[HSE06] YLa₃O₆ [R3̄, No. 148]: Young's modulus in HSE06 = 130 GPa, shear modulus in HSE06 = 49 GPa, bulk modulus = 126 GPa
[r²SCAN] Pt₇Li [Fm3̄m, No. 225]: volume = 14.8 Å³/atom; vs expt.: volume = 14.41 Å³/atom (diffraction)
[r²SCAN] SrLaZnRuO6 [P21]: energy of formation = -2.39 eV/atom
[the RPA on formation and cohesion (on r²SCAN's orbitals)] W₂C [Pbcn, No. 60]: cohesive energy by the RPA = 8.02 eV per atom, formation energy by the RPA = -0.03 eV per atom; vs expt.: W2C (P-3m1): formation enthalpy = -26.4 kJ/mol (298 K); W2C (hexagonal): cohesive energy = 8.44 eV per atom (atomization energy from thermochemical data at 298 K)
[optB86b-vdW] Bi₂GeTe₄ [R3̄m, No. 166]: calculated band gap = 0.52 eV; vs expt.: band gap = 0.2 eV (0 K)
[r²SCAN+U] alpha-Sr2VO4 [I4/mmm]: density = 5.16 g/cm³, energy above competing phases = -10 meV/atom
[PBEsol+DMFT at 600 K, paramagnetic] MnTiO3 [R3c]: largest instantaneous local moment along one axis by DMFT = 4.84 μB, paramagnet's largest lasting local moment along one axis by DMFT = 4.82 μB
[r²SCAN] Li₄P₂O₇ [P1̄, No. 2]: net moment = 0.00 μB/atom
[HSE06] chalcopyrite ZnSiAs₂ [I4̄2d, No. 122]: calculated least direct gap = 1.79 eV, density = 4.66 g/cm³, energy above competing phases = -92 meV/atom; vs expt.: smallest direct gap = 2.12 eV (300 K, reflectance spectra), density = 4.7 g/cm³ (chalcopyrite)
[HSE06] CdAg₂GeTe₄ [I4̄, No. 82]: calculated band gap = 0.79 eV
[r²SCAN+rVV10] RbNa2P [Fm-3m], (100) surface (remark: may be polar): surface energy = 0.74 J/m2
[r²SCAN] Nb3Si2 [P4/mbm] (remark: the crystal is unstable): energy given off on taking up H2 = 0.29 eV per molecule